Computed values

| compound | space group | case | method | result | observed |
|---|---|---|---|---|---|
| InTiBr6 | R-3, no. 148 | - | PBEsol+DMFT | highest long-lived on-site d-electron moment in the paramagnetic (PM) phase 0.519 Bohr magnetons; largest unscreened (instantaneous) d-shell local moment 1.470 Bohr magnetons; quasi-particle mass in units of the bare band mass 1.568 | - |
| LaAgGa2Al | I-4m2 | - | PET-OMat-S (machine-learned potential) | elastic modulus C44 51.01 GPa; isotropic Poisson ratio (VRH) 0.254; polycrystalline P-wave velocity 4.477 km s⁻¹; transverse wave speed cT in a polycrystalline solid 2.571 km s⁻¹; Debye temperature ΘD from the average sound velocity 309.1 K | - |
| TeSeO4 | Ima2, no. 46 | - | DFT-PBEsol | mean atomic volume 15.3 Å³/atom | TeSeO4 (P1): volume = 15.14 Å³/atom (diffraction) |
| Pd3TeSSe4 | P3m1 | +1% biaxial strain in the (0001) plane | HSE06+D3(BJ) | computed VBM–CBM gap 0.00 eV | - |